Calculated properties

PET-OMAD-S (machine-learned potential) gives Pb3C2Ge (I-4m2, no. 119) an elastic constant C44 of 35.39 GPa, a Poisson's ratio (Hill average) of 0.311, a longitudinal speed of sound in a polycrystal of 3.353 km/s, a transverse speed of sound in a polycrystal of 1.755 km/s and an elastic Debye temperature of 207.8 K.
GGA-PBEsol gives Hf3V3Al6C10 (hafnium vanadium aluminum carbide) (P-3m1, no. 164) a lattice constant a of 3.255 Å, a lattice constant c of 25.91 Å, a density of 6.778 g/cm³, a mean distance to the nearest neighbour of 2.062 Å, a shortest distance from Hf to its first shell of neighbours of 2.260 Å and a longest distance from Hf to its first shell of neighbours of 2.400 Å.
PBE0 predicts that CdMnTe2 (cadmium manganese telluride) (Cmmm, no. 65) has a largest spin moment on one atom of 4.468 μB.
EAM (force field) gives D022 TaAl3 (I4/mmm, no. 139) (under an applied pressure of 16 GPa) a volume of 15.0 Å³/atom. Measurements on TaAl3 (I4/mmm) at ambient pressure find a volume of 15.75 Å³/atom (293 K, diffraction).